Computed values

According to r2SCAN+U, CsBaCo2O5 (Cm) has a magnetization M of 0.00 Bohr magnetons per atom.
At the r²SCAN level, the calcium platinum copper silicide Ca3Pt2Cu2Si4 (Immm) shows an E_form of -0.74 eV atom⁻¹.
According to r2SCAN+rVV10, VCl4 (P2/m) has a largest local moment of 0.96 Bohr magnetons, a magnetization of 0.00 T and an E(lowest non-FM order) − E(FM) of -2 meV per magnetic atom.
In the lab, YCu3Te3 (trigonal, P-3) shows a density of 6.4 g/cm³ (pycnometric). At the r2SCAN+rVV10 level, the yttrium copper telluride YCu3Te3 (R-3) shows a calculated density of 6.71 g cm⁻³, a signed distance to the hull of all other phases (positive above) of 45 meV/atom and an E_coh of 4.06 eV atom⁻¹.
At the r2SCAN+rVV10 level, orthorhombic MnGeN2 shows an E_form of -0.46 eV atom⁻¹.
According to r²SCAN, the neodymium iron germanide NdFeGe3 (I4mm) has a calculated density of 7.45 g cm⁻³, a signed distance to the hull of all other phases (positive above) of 58 meV/atom and a DOS at the Fermi level of 0.32 per eV per atom.
According to r²SCAN, intermetallic UCo3 (Pm-3m) has an E_form of -0.07 eV atom⁻¹.
At the r2SCAN+rVV10 level, the copper fluoride CuF2 (Pmmn) (remark: the magnetic order is undecided) shows a magnetization M of 0.33 Bohr magnetons per atom.
At the r²SCAN level, the lithium copper aluminum oxide Li4CuAl3O8 (R-3m) shows a largest local moment of 1.00 Bohr magnetons, a magnetization of 0.00 T and an E(lowest non-FM order) − E(FM) of -38 meV per magnetic atom.
As measured, Pt3Sn (Pm-3m) has a volume of 16.00 Å³/atom (diffraction). At the r²SCAN level, L12 Pt3Sn (Pm-3m) shows an average volume per atom of 16.3 Å³/atom.
According to r²SCAN, the sodium cadmium fluoride NaCdF3 (Pnma) has a magnetization M of 0.00 Bohr magnetons per atom.
At the r2SCAN+rVV10 level, CaZnOS (P63mc) shows an E_form of -2.12 eV atom⁻¹.
According to r2SCAN+rVV10, Fe(OH)F (P-3m1) has a largest local moment of 3.63 Bohr magnetons, a magnetization of 1.12 T, a magnitude of the spin polarization at the Fermi level of 100 % and an E(lowest non-FM order) − E(FM) of 21 meV per magnetic atom.
According to r2SCANh, V2WO8 (C2) has an E_form of -2.36 eV atom⁻¹.
When Li3NbO4 (C2/m) is measured, the volume is 9.39 Å³/atom (20 K, diffraction). According to a learned potential, on a structure that the potential relaxed and DFT didn't, the lithium niobium oxide Li3NbO4 (Fmm2) has a mean atomic volume of the structure optimised with a machine-learned potential and not with DFT of 8.86 Å³/atom, a formation energy from a machine-learning potential on its own relaxed structure without DFT relaxation of -2.605 eV atom⁻¹ and a MLIP energy above competing phases (MLIP-relaxed structure, no DFT relaxation) of 65 meV/atom.
According to r²SCAN, intermetallic LiNd (Pm-3m) has an E_form of 0.14 eV atom⁻¹.